According to r²SCAN, the neutral P$_{\mathrm{Si}}$ defect in Nb$_{5}$Si$_{2}$P (Fmmm, #69) (32-atom supercell) has a density of states within about 0.4 eV of the Fermi level of 0.507 states/eV per atom. According to HSE06, the In$_{\mathrm{Ti}}$ defect in MAX-phase Ti$_{2}$GaN (2.78% In doping) has a density of states within about 0.4 eV of the Fermi level of 0.310 states/eV per atom. At the HSE06 level, CaPdPtGe2 (I-4m2) shows a density of states within about 0.4 eV of the Fermi level of 0.402 states/eV per atom. According to r²SCAN, Fe2AlB2 (Cmmm) has a density of states within about 0.4 eV of the Fermi level of 0.195 states/eV per atom, a spin polarisation near the Fermi level of 25.57 % and a largest spin moment on one atom of 1.602 μB. In experiments on it, the ordered moment is 1.3 μB (for Fe, at 8 K, by neutron diffraction, on a powder). At the PBEsol level, the Pt$_{\mathrm{Fe}}$ defect (site 1 of 3) in Fe$_{7}$Co (I4/mmm, #139) (sublattice concentration 1/28) shows a density of states within about 0.4 eV of the Fermi level of 0.861 states/eV per atom, a spin polarisation near the Fermi level of 12.38 %, a net spin moment of the cell of 71.47 μB and a largest spin moment on one atom of 2.567 μB. According to PBEsol, Zr$_{3}$IrNi$_{2}$Zn$_{3}$ (P-62m, #189) has a density of states within about 0.4 eV of the Fermi level of 0.725 states/eV per atom. At the PBEsol level, Zr$_{4}$BN$_{2}$ (Cmcm, #63) shows a density of states within about 0.4 eV of the Fermi level of 0.444 states/eV per atom. At the rev-vdW-DF2 level, the neutral N$_{\mathrm{i}}$ defect in VWRh$_{6}$ (P-6m2, #187) (24-atom supercell) shows a density of states within about 0.4 eV of the Fermi level of 0.743 states/eV per atom. At the PBEsol+SOC level, the Mn$_{\mathrm{Cr}}$ defect in CrTaC$_{2}$ (R-3m, #166) (14.3% Mn doping) shows a density of states within about 0.4 eV of the Fermi level of 0.553 states/eV per atom, a net spin moment of the cell of 11.04 μB, a largest spin moment on one atom of 2.064 μB and a largest orbital moment on one atom, in size of 0.020 μB. At the r²SCAN level, the As$_{\mathrm{P}}$ defect in LiEuPSe$_{4}$ (Ama2, #40) (25% As doping) shows a density of states within about 0.4 eV of the Fermi level of 1.190 states/eV per atom, a spin polarisation near the Fermi level of 95.26 %, a net spin moment of the cell of 27.84 μB and a largest spin moment on one atom of 6.863 μB. At the rMS-RPBEl level, CaTi$_{2}$O$_{4}$ (Cmcm, #63) shows a density of states within about 0.4 eV of the Fermi level of 0.400 states/eV per atom. At the OFR2 level, the neutral Y$_{\mathrm{Sc}}$ defect in YScPd$_{2}$ (Fm-3m, #225) (32-atom supercell) shows a density of states within about 0.4 eV of the Fermi level of 0.656 states/eV per atom.